Within r²SCAN, a neutral Sb vacancy in AuSnSb2 in I-42d (32-atom cell) is found to have a density of states within about 0.4 eV of the Fermi energy of 0.487 states/eV per atom.
H<sub>i</sub>[0] in ordered Mg<sub>0.5</sub>Hg<sub>0.5</sub>Te in #115 (32-atom host supercell, chemical potentials taken from the elemental phases) was studied in HSE06 (remark: doubtful: it includes the strain energy of another functional's geometry), where its formation enthalpy equals 1.54 eV.
V<sub>Se</sub>[0] (site 1 of 2) in Hf<sub>3</sub>Se<sub>2</sub>Te<sub>4</sub> in #156 (36-atom supercell) was studied in r2SCAN+D3(BJ), where its average outward movement of the atoms coordinating the defect site equals 0.026 angstrom and its maximum host-atom displacement Δr<sub>max</sub> equals 0.029 angstrom.
FePt5Ni6 in Immm was studied in PET-OMat-S (machine-learned potential), where its cell volume per atom equals 13.0 Å^3/atom.
the B<sub>2</sub>PSb(11-20) surface in #160 (8.6 Å thick film) was studied in r²SCAN, where its electron affinity (EA) equals 4.71 eV.
Sc<sub>Sr</sub> (8-fold site) in strontium hafnate in #63 (1 in every 8 substituted) was studied in GGA-PBEsol (remark: doubtful: the moment doesn't fit the electron count, so bands are partly filled on this k-mesh), where its total magnetic moment per cell equals 0.853 μ_B and its maximum atom-resolved spin moment equals 0.369 μ_B.
the CaRuAsF(100) surface in #129 (8.1 Å thick film) was studied in vdW-DF, where its density of states within about 0.2 eV of the Fermi energy equals 0.356 states/eV per atom.
Sn<sub>Ni</sub> in Ti<sub>2</sub>Ni in #227 (1 in every 8 substituted) was studied in GGA-PBEsol, where its density of states within about 0.4 eV of the Fermi energy equals 1.356 states/eV per atom.
V<sub>Zr</sub>[0] in Zr<sub>2</sub>AgS<sub>4</sub> in #141 (28-atom host supercell, chemical potentials taken from the elemental phases) was studied in optB88-vdW (remark: doubtful: it includes the strain energy of another functional's geometry), where its formation enthalpy equals 3.50 eV.
Fe<sub>W</sub> in strontium tungstate in #15 (1 in every 4 substituted) was studied in GW (G0W0 from r2SCAN), where its calculated widest band gap in the vicinity of the Fermi level equals 4.059 eV and its calculated HOMO-LUMO energy gap ΔE<sub>HL</sub> equals 4.059 eV.
PdAuIn2 in P-3m1 was studied in BLYP (remark: doubtful: it includes the strain energy of another functional's geometry), where its formation energy from the elements equals -0.25 eV atom⁻¹.
MgAg<sub>4</sub>Al<sub>2</sub> in #166 was studied in GGA-PBEsol, where its calculated VBM–CBM gap equals 0.00 eV.
Within HSE06+D3(BJ), V<sub>O</sub>[0] (site 3 of 4) in O<sub>2</sub>I in #14 (24-atom host supercell, O-rich regime) (remark: doubtful: it includes the strain energy of another functional's geometry) is found to have a formation enthalpy of 0.91 eV.
Within r²SCAN, Ni<sub>Pd</sub> (14-fold site) in MgYPd<sub>5</sub>P<sub>2</sub> in #123 (1 in every 20 substituted) is found to have an a of 4.083 angstrom, a unit-cell parameter c of 8.461 angstrom, an average nearest-neighbor distance at the 14-coordinate dopant site of 2.849 angstrom and a relative change in volume per atom of -0.740 %.
Within MACE-MPA-0 (machine-learned potential), Fe<sub>2</sub>PtNi<sub>5</sub> in #55 is found to have a cell volume per atom of 11.8 Å^3/atom.
Experimentally, Ba2MnWO6 (Fm-3m) has an ordered moment of 4.5 μB (for Mn, give or take 0.1, at 2 K, by neutron diffraction, on a powder). Within PBE0, barium manganese tungstate in #139 (remark: not the ground state) is found to have a calculated HOMO-LUMO energy gap ΔE<sub>HL</sub> of 2.654 eV and a maximum atom-resolved spin moment of 4.352 μ_B.
Within GGA-PBEsol, Bi<sub>Si</sub> in ditantalum silicide in #140 (1 in every 8 substituted) is found to have a density of states within about 0.4 eV of the Fermi energy of 0.621 states/eV per atom.
YPtZnAl<sub>2</sub> in #107 was studied in LDA, where its density of states within about 0.4 eV of the Fermi energy equals 0.511 states/eV per atom.
Ba<sub>2</sub>Sr<sub>2</sub>SeTe<sub>3</sub> in #65 was studied in r²SCAN, where its avg. distance from Sr to its 6 NNs equals 3.397 angstrom.
the AgBr<sub>3</sub>(11-20) surface in #166 (6.3 Å thick film) was studied in HSE06, where its ionization potential equals 7.10 eV.
Within GGA-PBEsol, Au<sub>3</sub>Al<sub>2</sub> in #62 is found to have a cell volume per atom of 17.4 Å^3/atom.
Within r²SCAN, TaMoCN in P-3m1 is found to have a density of states within about 0.4 eV of the Fermi energy of 0.282 states/eV per atom.
The (11-20) surface of In5P4As in R-3m (7.7 Å film) was studied in HSE06 (remark: doubtful), where its density of states within about 0.2 eV of the Fermi energy equals 0.222 states/eV per atom.
Within GGA-PBEsol, the (001) surface of MnSi2 in I4/mmm (11.0 Å film) is found to have an average nearest-neighbor distance of 2.432 angstrom, an extent of the slab's atomic coordinates along the surface normal of 9.927 angstrom and a separation of the closest pair of atoms of 2.395 angstrom.
Ge<sub>Ta</sub> in wolframite indium tantalate (1 in every 4 substituted) was studied in HSE06 (remark: doubtful: it includes the strain energy of another functional's geometry), where its substitution energy equals 7.54 eV.
Within r2SCAN+D3(BJ), the Rh<sub>2</sub>CuAl(110) surface in #225 (6.3 Å thick film) is found to have a surface formation energy of 2.55 J m-2.
Within GGA-PBEsol, the TiSbTe(100) surface in #71 (11.1 Å thick film) is found to have a calculated VBM–CBM gap of 0.00 eV.
Cd substituting for Ga in B2 CoGa in Pm-3m (1 in 16) was studied in PET-OMat-S (machine-learned potential), where its substitution energy equals 1.44 eV.
TiMn12 in C2/m was studied in HSE06, where its density of states within about 0.4 eV of the Fermi energy equals 0.772 states/eV per atom.
MgCu<sub>3</sub>Zn<sub>2</sub> in #194 was studied in r²SCAN, where its formation energy from the elements equals -0.09 eV atom⁻¹.
Within r2SCAN+rVV10, As<sub>O</sub> (next to 1 Bi and 2 Mg) in MgBi<sub>2</sub>O<sub>4</sub> in #12 (1 in every 16 substituted) is found to have a total magnetic moment per cell of 1 μ_B and a maximum atom-resolved spin moment of 0.488 μ_B.
Within GGA-PBEsol, the W<sub>5</sub>Mo<sub>4</sub>(110) surface in #139 (13.3 Å thick film) is found to have a density of states within about 0.2 eV of the Fermi energy of 0.669 states/eV per atom.